First-principles data

Calculations on monoclinic YCuO2 (C2/m) with r2SCAN+U yield an E_form of -2.64 eV per atom.

Calculations on tetragonal hafnium orthosilicate (I41/amd) with GGA-PBEsol yield a volume per atom of 10.8 A^3/atom. As measured, it has a volume of 10.73 Å³/atom (diffraction).

With r²SCAN, we obtain for α-molybdic oxide a decomposition energy ΔEd (compound minus competing phases) of 28 meV per atom.

Calculations on the triclinic Yb2Hf3O8(10-2) surface (P-1) with r²SCAN yield a work function φ of 2.81 eV.

With r²SCAN, we obtain for monoclinic Mn4CoSb4 (C2/m) a net magnetic moment μ of 1.76 μ_B/atom.

With r2SCAN+rVV10, we obtain for cubic Ga4Sb3As (P-43m) a volume per atom of 26.9 A^3/atom.

With r²SCAN, we obtain for NiZn15Si16P32 (P2) a volume per atom of 18.8 A^3/atom.

Calculations on monoclinic Li7BiS2 (C2/m) with r2SCANh yield an E_form of -1.11 eV per atom.